[DFT-PBEsol] Al₄Ga₂O₉ (space group P3̄c1): V/N = 8.9 Å3/atom
[HSE06, as a correction to r2SCAN+rVV10] ZrSrO₃ (space group Pnma), (010) surface: ionisation energy calculated with HSE06 = 5.85 eV, HSE06 electron affinity of the most stable surface = 0.51 eV
[r2SCAN+rVV10] In₂BiTe₃ (space group Immm), point defect Arᵢ (remark: with one In atom pushed out of its site, sensitive to the k-mesh, with the framework broken): binding energy Eb of one inserted Ar atom = -2.07 eV
[r2SCAN+rVV10] CdMgSe₂ (space group P4̄m2), (112) surface: ionization potential (IP) = 6.29 eV
[RPBE] Fe5Ni3 (space group Cmmm), (221) surface: work function φ = 4.56 eV
[DFT-HSE06] Fe₁₅MnP₆₄ (space group C2): computed electronic band gap = 1.71 eV
[DFT-r2SCAN] Ga₅Cu₇ (space group P1̄): computed electronic band gap = 0.00 eV
[DFT-r2SCAN] Fe₆MnGe (space group P6̄m2): V/N = 12.2 Å3/atom
[r2SCAN+rVV10] Cu2ZrSe3 (space group C2/m): net spin moment = 0.00 μB/atom
[DFT-r2SCAN] CaB2O4 (space group Pbcn): particle elongation (Gibbs–Wulff construction) = 1.128, flatness of the crystal's equilibrium form = 1.73, largest {hkl} Wulff area fraction = 38 %, area-weighted mean surface energy from the Wulff construction = 0.65 J/m², ΔEf (5 nm particle) = -2.848 eV atom⁻¹, Wadell sphericity of the Wulff polyhedron = 0.83
[DFT-HSE06] TaMnO₄ (space group P2/c): net spin moment = 0.00 μB/atom
[r2SCAN+rVV10] defect chalcopyrite In₂HgTe₄ (space group I4̄): compression modulus = 29 GPa [lab value: In2HgTe4 (defect stannite, I-42m): bulk modulus 29.9 GPa (single crystal, 77 K or room temperature, ultrasonic pulse superposition)]
[DFT-r2SCAN] W₄Ta₅ (space group I4/mmm): E_f = -0.09 eV atom⁻¹
[DFT-r2SCAN] trigonal BaSi₂ (space group P3̄m1): computed electronic band gap = 0.00 eV [lab value: BaSi2 (orthorhombic, BaSi2 type, Pnma): band gap 1.3 eV (300 K, indirect; one of two listed values)]
[DFT-r2SCAN] SnCu₂Th₂ (space group P4/mbm), (110) surface: surface energy γ = 1.27 J/m²
[DFT-r2SCAN] ReMnIr6 (space group P-6m2): shear modulus μ = 180 GPa, Young's modulus = 458 GPa
[DFT-r2SCAN] Ti3CSe (space group Cmcm): area-weighted mean surface energy from the Wulff construction = 1.51 J/m², largest {hkl} Wulff area fraction = 38 %, flatness of the crystal's equilibrium form = 1.448, particle elongation (Gibbs–Wulff construction) = 1.27, Wadell sphericity of the Wulff polyhedron = 0.88, ΔEf (5 nm particle) = -0.840 eV atom⁻¹
[DFT-r2SCAN] Ti5Si2Sb (space group I4/mcm), interstitial N: binding energy Eb of one inserted N atom = 2.87 eV, volume occupied by a single inserted N atom = 4.4 Å3, Δμ_tot of the cell upon incorporation of a single N atom = 0.00 μB
[RPBE] Ni₇MnAs₂ (space group I4/mmm), (001) surface: energy of hydrogen adsorption with the revised Perdew–Burke–Ernzerhof (RPBE) functional = -0.65 eV, energy of nitrogen adsorption with the revised Perdew–Burke–Ernzerhof (RPBE) functional = -0.59 eV, ΔE_H* − ΔE_N* (RPBE) = -0.058 eV
[DFT-r2SCAN] PdTi₆Ge (space group Pm3̄) (remark: the magnetic order is undecided): net spin moment = 0.07 μB/atom
[DFT-HSE06] Ti₃Sr₂O₈ (space group C2/m): computed direct gap Eg^dir = 4.67 eV, computed electronic band gap Eg with SOC included = 4.50 eV
[DFT-r2SCAN] NiMo₂P (space group P2₁/m), (100) surface, spin-unpolarized: work function φ = 4.56 eV
[DFT-r2SCAN] Li4Hf2Si3O12 (space group R-3c): V/N = 11.8 Å3/atom
[DFT-HSE06] UC₅O₆N₂H₂ (space group C2/c): computed electronic band gap = 3.61 eV
[DFT-r2SCAN] NiIrO4 (space group Cmmm), neutral O vacancy: change in net magnetic moment per vacancy = 1.89 μB
[optB86b-vdW] TiZrS₆ (space group Pm): net spin moment = 0.00 μB/atom
[DFT-HSE06] Ag₂GeS₃ (space group Cc): computed electronic band gap = 2.06 eV [lab value: Ag2GeS3 (Cmc21): band gap 2.04 eV (powder, UV-vis diffuse reflectance)]
[DFT-r2SCAN] La31Sc (space group Pm-3m): net spin moment = 0.00 μB/atom
[an estimate of Ce³⁺'s light (PBEsol ΔSCF and a learned potential's force constants, scaled to measurement)] Ga₂Sr₂O₅ (space group Pbca): predicted energy of the 5d–4f luminescence of Ce³⁺ = 2.95 eV
[DFT-r2SCAN] In₂Ni₉Gd (space group P4/mbm), (001) surface: surface energy γ = 1.60 J/m²
[DFT-r2SCAN] Zr2CdN (space group P63/mmc), (10-10) surface: work function φ = 3.76 eV
[DFT-r2SCAN] MgSr₂TeO₆ (space group C2/m): net spin moment = 0.00 μB/atom